DFT results

hexagonal HfS2Te2W in No. 187, Bi atom occupying a Te lattice site, 1 in every 8 substituted
functional: PBE+D3(BJ)
substitution energy E_sub: 1.3 eV

trigonal CdHgS8Zn6 in No. 156, neutral S-site vacancy (site 4 of 8), 48-atom host supercell
functional: DFT (PBEsol)
average outward displacement of the defect's nearest neighbors: -0.142 Å
largest displacement magnitude among host-lattice atoms: 0.700 Å

GaAl2As3 in Imm2
functional: PET-OMat-S (machine-learned potential)
atomic volume: 24 Å³ per atom

PdNiSi2 in Pmn21, (010) surface, 16.1 Å film
functional: DFT (PBEsol)
average distance from each atom to its closest neighbor: 2.330 Å
film thickness measured between the outermost atomic centers: 14.90 Å
minimum distance between any two atoms: 2.251 Å

rhombohedral InGaZnO4 (IGZO) in No. 160
functional: DFT (PBE)
atomic volume: 12 Å³ per atom

FeB-type TiSi in Pnma, (100) surface, 16.3 Å film
functional: DFT (PBE)
surface formation energy: 2.3 J m⁻²

tetragonal CuPSiZr in No. 129, (100) slab, 7.1-Å-thick slab
functional: DFT (PBEsol)
mean density of states in a window of roughly ±0.2 eV centred on E_F: 0.481 states/eV per atom

rhombohedral BCZr2 in No. 166, Ta atom occupying a Zr lattice site, 1 in every 14 substituted
functional: PW91
mean density of states in a window of roughly ±0.4 eV centred on E_F: 0.369 states/eV per atom

monoclinic Al2Ga2Hf3Sc in No. 12
functional: MACE-MPA-0 (machine-learned potential)
modulus of rigidity (Hill average): 61.23 GPa
Young's modulus (Voigt–Reuss–Hill average): 152.9 GPa
highest Γ-point phonon frequency of the simulation cell: 298.0 cm-1
mixing enthalpy with respect to Cmmm Sc2GaAl and Cmmm Hf2GaAl: 11.31 meV atom⁻¹
Poisson's ratio ν_H in the Hill approximation: 0.249
longitudinal wave velocity of the polycrystalline aggregate: 4.593 km/s

rhombohedral Co2RhRu2 in No. 160
functional: PET-OMat-S (machine-learned potential)
formation energy per atom: 0.2 eV/atom

GaAl2As2Sb in P3m1, neutral Ga-on-Al antisite (next to 1 As and 3 Sb), 24-atom cell, from the pure elements
functional: DFT (PBEsol)
formation energy: 0.0 eV

trigonal C5Ge in No. 156, (11-20) slab, 5.5-Å-thick slab
functional: DFT (LDA)
remark: doubtful: it includes the strain energy of another functional's geometry
surface formation energy: -0.6 J m⁻²

monoclinic ordered Sn0.5Si0.5O2 in No. 4
functional: DFT (PBE)
formation energy per atom: -2.0 eV/atom

orthorhombic GeS in Pnma, sheet, 1 layer
functional: HSE06@PBE
EA: 3.0 eV
experiment: GeS (Pnma): electron affinity 4.11 eV (photoemission ionisation energy minus band gap)

trigonal K2TiF6 (potassium hexafluorotitanate) in No. 164, (10-10) slab, 10.1-Å-thick slab
functional: DFT (PBE)
ionization potential: 7.5 eV

tetragonal Li3PS4 (lithium thiophosphate) in No. 121, (100) slab, 13.9-Å-thick slab
functional: PW91
ionization potential: 5.5 eV

Sn2SSe3 in Pc
functional: r2SCAN+D3(BJ)
formation energy per atom: -0.5 eV/atom

trigonal Ga5InN6 in No. 156, neutral Ga-site vacancy (site 2 of 5), 36-atom cell, chemical potentials of the pure elements
functional: DFT (PBEsol)
remark: doubtful: it includes the strain energy of another functional's geometry
formation energy: 7.7 eV

monoclinic PbSi5Sn2 in No. 8, P atom occupying a Pb lattice site, 1 in every 4 substituted
functional: DFT (LDA)
mean density of states in a window of roughly ±0.4 eV centred on E_F: 0.161 states/eV per atom

zinc blende aluminum phosphide in No. 216
functional: HSE06@PBE
calculated maximum gap around the Fermi energy: 2.301 eV
calculated occupied-unoccupied gap: 2.301 eV
experiment: band gap 2.45 eV (300 K)

Si4GeSn3 in P2, Bi substituting for Si (site 1 of 3), 12.5% Bi
functional: DFT (r2SCAN)
lattice parameter along the a axis: 6.021 Å
b-axis length: 5.928 Å
lattice constant c: 6.048 Å
average distance from the dopant site to its 4 nearest neighbors: 2.762 Å
volume change per atom: 5.661 %

CuSe, (110) film, about 8 Å thick, with Te for the outermost Se
functional: revPBE
mean density of states in a window of roughly ±0.2 eV centred on E_F: 1.059 states/eV per atom

rutile hafnium oxide in No. 136, (001) slab, 8.1-Å-thick slab
functional: DFT (PBEsol)
ionization potential: 5.3 eV

tetragonal PaBr4 (protactinium tetrabromide) in No. 141, (101) slab, 11.8-Å-thick slab
functional: DFT (PBEsol)
remark: doubtful: the cells may differ in a second way, such as a distortion that only some of them made, so their differences needn't come from the stated change
surface formation energy: 0.0 J m⁻²